Computed values

crystal; space group; system; method; remark; result; lab value
Si2CSn; Cm; -; PET-OMAD-S (machine-learned potential); -; heat of formation 0.42 eV per atom; -
AgCd; Pm-3m; neutral Ag-on-Cd antisite, 32-atom cell, Ag-rich; DFT (PBEsol); -; formation enthalpy -0.02 eV; -
2H-SiC; P63mc; (10-10) surface, 8.0 Å film, hydrogen-capped; DFT (r2SCAN); -; surface energy γ relative to the bulk crystal and gas-phase H2 0.011 J/m2; -
chalcopyrite zinc tin phosphide(110); -; 8.0 Å thin film; rev-vdW-DF2; doubtful: it includes the strain energy of another functional's geometry; surface energy σ 0.86 J/m2; -
2H-WSe2; P63/mmc; neutral W vacancy, 24-atom cell, W-rich; DFT (PBEsol); doubtful: it includes the strain energy of another functional's geometry; formation enthalpy 4.73 eV; -
Cd2SSe; P3m1; neutral S interstitial, 36-atom cell, from the pure elements; PET-OMat-S (machine-learned potential); -; formation enthalpy 1.22 eV; -
C54 titanium disilicide; Fddd; -; DFT (PBEsol); -; V/N 13.8 Å³ per atom; volume = 14.14 Å³/atom (diffraction)
Ta3WO8; C2/m; -; MACE-MPA-0 (machine-learned potential); doubtful: it relaxed to a cell whose proportions differ from the given one's by over 8%; elastic Debye temperature θD 331.7 K; -